First-principles data

With DFT (PBE), we obtain for rhombohedral Ni3TeO6 (space group R3) (ferromagnetic order) a computed band gap of 0.70 eV. In the lab, Ni3TeO6 (R3) shows a band gap of 2.6 eV (single crystal, optical transmittance).
Calculations on tetragonal AlMn (space group P4/mmm) with r²SCAN+rVV10 (remark: not the ground state; doubtful: it relaxed to a cell whose proportions differ from the given one's by over 8%) yield a formation energy of -0.16 eV/atom. Measurements on AlMn (phase not stated) find a formation enthalpy of -43.4 kJ/mol.